Calculations on indium phosphide [I4/m, no. 87] (at 2 gigapascals) with PBEsol yield a cell volume per atom of 20.4 Å³ per atom. Experimentally, InP (F-43m) at ambient pressure has a volume of 25.27 Å³/atom (diffraction).
Calculations on Mg$_{2}$ZnO$_{3}$ [Immm, no. 71] with PBEsol yield a cell volume per atom of 9.5 Å³ per atom.